DFT results

CsCl-type InRh (space group Pm-3m) by LDA => V/N 16 Å³ per atom; vs experimental value: volume = 16.32 Å³/atom (diffraction)
AgCu2Al intermetallic (space group P-6m2), on the lattice of AgCu2Sn by PBEsol => c-axis resistivity scaling figure of merit (ρ0λ) 10.15 10⁻¹⁶ Ω m²
fcc Al by EAM (force field) => V/N 17 Å³ per atom; vs experimental value: volume = 16.41 Å³/atom (diffraction)
TiTa2VC4 (space group P4/mmm) by PBEsol => elastic tensor component C33 723.3 GPa, elastic tensor component C44 191.2 GPa, νH 0.208, longitudinal acoustic velocity (polycrystalline average) 7.795 km s⁻¹, shear sound speed (polycrystalline) 4.731 km s⁻¹, θD^el 717.1 K
KMgBi intermetallic (space group P4/nmm) by LDA => V/N 32 Å³ per atom
MoTaCN (space group P4/mmm) by LDA => near-Fermi-level density of states (DOS, window half-width ≈ 0.2 eV) 0.595 states/eV per atom, average Fermi velocity 5.686 10⁵ m/s
ordered Sc0.5Al0.5N (space group P-4m2), -2.4% biaxial strain in the (001) plane by PET-MAD-S 1.6+D3(BJ) (machine-learned potential) => V/N 12 Å³ per atom
CoTi3 intermetallic (space group P4/mmm) by PBEsol => bulk modulus B 144 GPa
α′-Ag3In, -1% biaxial strain in the (001) plane by PBEsol => mean nearest-neighbour distance 2.898 angstrom, distance from indium to the closest atom in its first coordination shell 2.898 angstrom
ordered Cd0.5Zn0.5O (space group P-4m2) by PBEsol => V/N 14 Å³ per atom
CsCl-type HfOs by PBE => V/N 17 Å³ per atom; vs experimental value: volume = 16.99 Å³/atom (diffraction)
L21 YAu2In by LDA => calculated Eg 0.0 eV
BaAlGa intermetallic (space group P-6m2) by PET-OMAD-S (machine-learned potential) => V/N 29 Å³ per atom
IrAgNiAl3 intermetallic (space group P4mm) by PET-OMat-S (machine-learned potential) (remark: without LO-TO splitting) => top zone-centre optical mode 372 1/cm
Al2PN (space group R3m) by PET-OMAD-S (machine-learned potential) => ΔHf -0.7 eV/atom
TaP (tantalum phosphide) (space group P-6m2) by PBEsol => near-Fermi-level density of states (DOS, window half-width ≈ 0.2 eV) 0.145 states/eV per atom, ħω_p (directional average) 2.130 eV, intraband plasma energy for polarisation parallel to the basal plane 1.906 eV, ħω_p,c 2.520 eV, orientation-averaged ρλ product 50.96 10⁻¹⁶ Ω m², resistivity–mean free path product in the basal plane 59.47 10⁻¹⁶ Ω m²
hcp Mg (space group P63/mmc) by PBEsol => V/N 23 Å³ per atom; vs experimental value: volume = 23.24 Å³/atom (diffraction)
Li8Se3O (space group Pm-3m) by PBEsol => static εr 16
CsCl-type MgTl by PBEsol => V/N 24 Å³ per atom; vs experimental value: volume = 23.88 Å³/atom (diffraction)
ceria (CeO2) (space group Fm-3m) by PBEsol (remark: doubtful) => me* 3.15 m0
HgGa2Se4 (mercury gallium selenide) (space group I-4), on the lattice of HgGa2S4 by PBEsol => calculated min. direct gap 1.022 eV; vs experimental value: unstrained HgGa2Se4 (thiogallate, I-4): smallest direct gap = 1.95 eV (300 K, optical)
hexagonal LiO (space group P63/mmc), at 1.5 GPa by PBEsol => a 3.105 angstrom, c 7.518 angstrom, density ρ 2.427 g/cm3, mean nearest-neighbour distance 1.780 angstrom, distance from lithium to the closest atom in its first coordination shell 1.949 angstrom, longest Li bond length in the first coordination shell 2.111 angstrom; vs experimental value: LiO (P63/mmc) at ambient pressure: a = 3.142, c = 7.65 Å (experimental geometry quoted from Föppl), density = 2.31 g/cm³
CdCS3 (space group R-3c) by SevenNet-0+D3(BJ) (machine-learned potential) => bulk modulus B 55 GPa
cubic CdF2 by GLLB-SC => calculated Eg 6.2 eV; vs experimental value: band gap = 7.8 eV (an indirect gap, at an unstated temperature)